DFT results

Q: What does optB88-vdW give for Cl₆Cs₂KLu [Fm3̄m]?
A: The ΔHf is -2.48 eV per atom.

Q: What does HSE06 give for Cu₃SbSe₄ [I4̄2m] (remark: doubtful)?
A: The calculated bandgap is 0.26 eV.
When it is measured, the band gap is 0.31 eV (300 K, reported gaps scatter widely, probably defects, absorption).

Q: What does r2SCAN give for CdMg₂S₅Zn₂ [I4̄m2]?
A: The ΔHf is -1.22 eV per atom.

Q: What does AM05 give for AsNi₅Si [P4/mmm] (remark: doubtful: it includes the strain energy of another functional's geometry)?
A: The ΔHf is -0.36 eV per atom.

Task: estimate the r²SCAN+rVV10 result for Al₄Co₆NbTa [I4/mmm].
Answer: mean density of states in a window of roughly ±0.4 eV centred on EF 0.498 states/eV per atom

Q: What does r²SCAN+D3(BJ) give for AlAsPTl [P4̄m2]?
A: The volume per atom is 24.6 Å³/atom.

Task: estimate the PBEsol result for Cu₂MgSeSiTe₃ [Cm] (+2.25% biaxial strain in the (001) plane, other dimensions held).
Answer: total energy per atom referenced to zero strain 9.683 meV/atom and mean in-plane stress (negative in compression) 2.552 GPa

Task: estimate the r²SCAN+rVV10 result for TiHf2S2Se4 [C2].
Answer: crystal density 6.187 g/cm³, average nearest-neighbor distance ⟨dNN⟩ 2.526 Å, a 6.322 Å, lattice parameter b 10.93 Å, c 6.098 Å and ∠(a, c) of the conventional cell 90.11 °

Q: What does r2SCAN give for N₆TaTiZr₄ [P4mm]?
A: The volume per atom is 11.4 Å³/atom.

Q: What does r2SCAN give for Be₂S₂Se₃TeZn₄ [C2]?
A: The average nearest-neighbor distance around Be (CN = 4) is 2.247 Å.

Q: What does PBEsol give for Pb₂SeTe [R3̄m] (+3% biaxial strain in the (0001) plane) (remark: without LO-TO splitting)?
A: The maximum zone-center phonon frequency (no LO-TO splitting) is 130 cm⁻¹.

Q: What does HSE06 give for CdSnTe₄Zn₂ [C2/m] (+2% biaxial strain in the (010) plane)?
A: The calculated bandgap is 0.00 eV.

Task: estimate the PBEsol result for MgO₂Zn [P4̄m2].
Answer: lowest zone-centre optic mode frequency (negative when imaginary) 111.1 cm⁻¹, mean phonon thermal conductivity κph at a temperature of 300 K 31.10 W/(m K), basal-plane (⊥ c) lattice thermal conductivity at T = 300 K 35.63 W/(m K), phonon thermal conductivity along the c-axis at 300 K 22.04 W/(m K) and average lattice thermal conductivity of the isotopically pure crystal at 300 K 33.24 W/(m K)

Task: estimate the r²SCAN+D3(BJ) result for MoNbSi₄ [C2/m].
Answer: mean density of states in a window of roughly ±0.2 eV centred on EF 0.262 states/eV per atom

Q: What does r²SCAN+D3(BJ) give for Br₂I₂LaO₄Y₃ [I4mm]?
A: The hole effective mass (harmonic mean over directions) is 0.837 mₑ, the largest normal-mode wavenumber at the simulation cell's Brillouin-zone center is 587.5 cm⁻¹ and the energy of mixing ΔE_mix (reference states: Y₂O₂BrI and La₂O₂BrI, both in space group P4mm) is 5.797 meV/atom.

Q: What does r2SCAN give for Al₂AsSb [P4̄m2] (+2.4% biaxial strain in the (001) plane, other dimensions held)?
A: The calculated lowest direct bandgap is 1.020 eV.

Q: What does MS0 give for dicalcium cuprate [Immm] (+2% biaxial strain in the (100) plane, other dimensions held)?
A: The mean density of states in a window of roughly ±0.2 eV centred on EF is 0.117 states/eV per atom.

Task: estimate the HSE06+D3 result for bismuth selenobromide [P2₁/m] (remark: without LO-TO splitting).
Answer: maximum zone-center phonon frequency (no LO-TO splitting) 186 cm⁻¹
When BiSeBr (Pnma) is measured, the highest zone-centre phonon is 180 cm⁻¹ (film, Raman).

Task: estimate the HSEsol+SOC result for TaSi [Pnma] (+1% uniaxial strain along [001], other dimensions held).
Answer: calculated bandgap 0.00 eV

Task: estimate the HSE06 result for C₃Ta₂V [P4/nmm].
Answer: volume per atom 10.4 Å³/atom

Task: estimate the HISS result for GaInNa₂Te₄ [I4̄2m].
Answer: calculated lowest direct bandgap 1.686 eV and hole effective mass (harmonic mean over directions) 0.884 mₑ

Q: What does r2SCAN give for AsBa₂Cs₂Sb [P4mm] (at 1 GPa)?
A: The ΔV/V0 is -6.279 %.

Q: What does r²SCAN+D4 give for AlInLi₂Se₄ [I4̄]?
A: The static dielectric constant ε0 is 7.6.

Task: estimate the r2SCAN result for GeHf [P6₃/mmc] (started as wurtzite).
Answer: volume per atom 24.5 Å³/atom